Formula  Symmetry  System  lab value  Functional  Remark  Volume [Å³/atom]
SnSi4CGe4  Cm  -  -  GFN1-xTB (tight binding)  -  20.6
CaF2 (calcium difluoride)  Fm-3m  (001) biaxial strain, ε = +1%  unstrained CaF2 (Fm-3m): volume = 13.50 Å³/atom (100 K, diffraction)  SevenNet-0+D3(BJ) (machine-learned potential)  -  13.9
BAs (boron monoarsenide)  Fmm2  -  BAs (F-43m): volume = 13.63 Å³/atom (diffraction)  LDA  -  18.1
CuTiO2  R3m  -  -  SevenNet-0 (machine-learned potential)  doubtful: it relaxed to a cell whose proportions differ from the given one's by over 8%  10.4
NiIn4  Ccce  -  -  SevenNet-l3i5 (machine-learned potential)  -  23.1
CuIn  P-6m2  -  -  MACE-MPA-0 (machine-learned potential)  -  18.5
HfNbO4  P4/mmm  -  -  PBEsol  -  10.3
Fe2Co3Pt3  Pmmm  -  -  EAM (force field)  -  12.4
Ga5AlN6  P31m  uniaxial strain ∥ [11-20]: -1%  -  PBE  -  11.5
MgO (magnesium monoxide)  P42/mnm  -  MgO (Fm-3m): volume = 9.35 Å³/atom (300 K, diffraction)  LDA  -  12.3
KMgScN2  P-4m2  uniaxial strain ∥ [001]: +0.8%  -  PET-OMAD-S+D3(BJ) (machine-learned potential)  -  18.2
Tl4As3  R-3m  -  -  PBEsol  -  25.4